Computed values

crystal & symmetry & case & functional & remark & result & lab value \\
\hline
orthorhombic antimony selenobromide & Cmc2$_{1}$ & - & DFT-LDA & - & cell volume per atom 28.2 Å^3/atom & - \\
tetragonal TlAg$_{2}$PO$_{4}$ & I-42m & - & r2SCAN meta-GGA & - & electron band mass 0.53 m₀ & - \\
tetragonal Cu$_{3}$AlCo$_{6}$W$_{2}$ & I4mm & - & PET-OMat-S (machine-learned potential) & - & ΔE$_{f}$ 0.04 eV/atom & - \\
monoclinic Li$_{2}$SrGeS$_{2}$Se$_{2}$ & C2 & - & AM05 & - & cell volume per atom 22.8 Å^3/atom & - \\
Sn2AsI & R-3m & - & r2SCAN meta-GGA & without LO-TO splitting & highest Γ-point phonon frequency 138 cm-1 & - \\
trigonal Ge$_{2}$Si$_{3}$C$_{3}$ & P3m1 & +4.5% shear strain between [11-20] and [1-100] & GFN1-xTB (tight binding) & without LO-TO splitting & highest Γ-point phonon frequency 700 cm-1 & - \\
trigonal AgBa$_{2}$ & P-3m1 & - & r2SCAN meta-GGA & - & ΔE$_{f}$ -0.12 eV/atom & - \\
tetragonal Zn$_{2}$La$_{4}$SrBaO$_{10}$ & I422 & - & r2SCAN+D3(BJ)-ATM & without LO-TO splitting & highest Γ-point phonon frequency 639 cm-1 & - \\
rhombohedral P$_{2}$SSe$_{2}$ & R-3m & - & M06-SX & - & calculated lowest direct bandgap 0.959 eV & - \\
Cu2GaBSe4 & I-4 & - & DFT (PBEsol) & - & lowest optical phonon frequency at Γ (imaginary shown as negative) 65.56 cm-1 & - \\
rhombohedral Sn$_{2}$PtSe$_{6}$ & R-3 & - & HSE06+D3(BJ) & - & ΔE$_{f}$ -0.48 eV/atom & - \\
tetragonal lanthanum vanadate & P4/nbm & at 3 GPa & RS-DDH & - & calculated VBM–CBM gap 4.53 eV & LaVO4 (monoclinic monazite, P21/c) at ambient pressure: band gap 3.5 eV (powder) \\
monoclinic Zn$_{2}$Cd$_{2}$Se$_{3}$Te & Cm & - & HSEsol & - & cell volume per atom 26.4 Å^3/atom & - \\
trigonal ZnAl$_{2}$Fe$_{9}$ & P-3m1 & - & PBEsol+DMFT & - & largest paramagnetic-state d-shell local moment at long times 1.783 μ_B; largest instantaneous d-electron local moment 2.319 μ_B & - \\
SrTiIrIn & F-43m & - & r2SCAN meta-GGA & - & electron band mass 1.19 m₀ & - \\
monoclinic Bi$_{3}$SbTe$_{4}$S$_{2}$ & Pm & - & r2SCAN+D3(BJ) & - & mass density 7.002 g/cm^3; average nearest-neighbor distance ⟨d$_{NN}$⟩ 2.960 Å; a-axis lattice constant 7.337 Å; b lattice parameter 4.227 Å; lattice constant c 10.41 Å; β angle of the conventional unit cell 103.6 degrees & - \\